Computed values

formula  symmetry  experiment  theory  result
hexagonal InGaO3  -  a = 3.31, c = 12.039 Å (diffraction)  PBEsol  ρ 6.671 g/cc; mean NN distance 1.992 Å; unit-cell parameter a 3.329 Å; lattice parameter c 12.06 Å; average first-shell bond length around the O site 2.076 Å
ZrPtS4  P-1  -  PBE+D3(BJ)  ρ 5.620 g/cc; mean NN distance 2.431 Å; unit-cell parameter a 8.352 Å; cell length b 8.378 Å; lattice parameter c 8.915 Å
InAg7O4  P2/m  -  PBE  ρ 6.738 g/cc; mean NN distance 2.113 Å; unit-cell parameter a 4.921 Å; cell length b 6.416 Å; lattice parameter c 7.357 Å; lattice parameter β (conventional cell) 97.74 degrees
Na2SnSe3  P-1  Na2SnSe3 (monoclinic): density 3.92 g/cm³ (experimental density)  PBEsol  ρ 4.215 g/cc; mean NN distance 2.654 Å; unit-cell parameter a 6.013 Å; cell length b 6.934 Å; lattice parameter c 8.316 Å; average first-shell bond length around the Na site 3.338 Å